DFT results

At the r2SCAN+D3(BJ) level, monoclinic Sb6Se2Te7 [Cm, #8] shows a calculated largest energy gap near the Fermi level of 0.279 eV and a calculated E_LUMO − E_HOMO of 0.279 eV.
At the HISS level, monoclinic Sn2Be2PAs3 [C2, #5] shows a calculated largest energy gap near the Fermi level of 1.717 eV and a calculated E_LUMO − E_HOMO of 1.717 eV.
According to HSE06, Ir replacing W (Ir_W) in monoclinic WMgO4 (1 in 8) has a calculated largest energy gap near the Fermi level of 2.371 eV, a calculated E_LUMO − E_HOMO of 2.371 eV and a net magnetic moment of the simulation cell (spin only) of 3 μB. Experimentally, undoped WMgO4 (wolframite, monoclinic, P2/c) has a band gap of 4.06 eV.
At the HSE06 level, W2CrSe4Te2 [P3m1] (remark: not the ground state; doubtful) shows a calculated largest energy gap near the Fermi level of 1.164 eV and a calculated E_LUMO − E_HOMO of 1.164 eV.